First-principles data

DFT-r2SCAN predicts that MnLi3Sb2 in I-42d, no. 122 has a magnetic moment of 0.7 μB/atom. HSEsol gives CuLuCaS3 in R3m, no. 160 a magnetic moment of 0.0 μB/atom. DFT-PBE gives SnPtNd in P-62m, no. 189 (remark: 4f moments left out) a magnetic moment of 0.0 μB/atom. r²SCAN+U predicts that Co3O9SeH4 in P1, no. 1 has a magnetic moment of 0.0 μB/atom. DFT-r2SCAN gives Ga2Co2Sr in I4/mmm, no. 139 a magnetic moment of 0.0 μB/atom. DFT-r2SCAN predicts that SnPt2Ba2 in Fdd2, no. 43 has a magnetic moment of 0.0 μB/atom. DFT-HSE06 predicts that ordered Rb0.2Li0.8Cl in I-4, no. 82 has a magnetic moment of 0.0 μB/atom. r²SCAN+rVV10 gives U2PS in R-3m, no. 166 a magnetic moment of 1.3 μB/atom. DFT-r2SCAN predicts that AlCo2Na3O6 in P-3m1, no. 164 has a magnetic moment of 0.0 μB/atom. DFT-r2SCAN predicts that CuUP2 in I4/mmm, no. 139 has a magnetic moment of 0.6 μB/atom. As measured, it has a net moment of 0.245 μB/atom (by magnetic measurements, on a single crystal). DFT-r2SCAN gives TlMgGd in P-62m, no. 189 a magnetic moment of 0.8 μB/atom. r²SCAN+rVV10 predicts that NbCu4S4Cl in I-4, no. 82 has a magnetic moment of 0.0 μB/atom.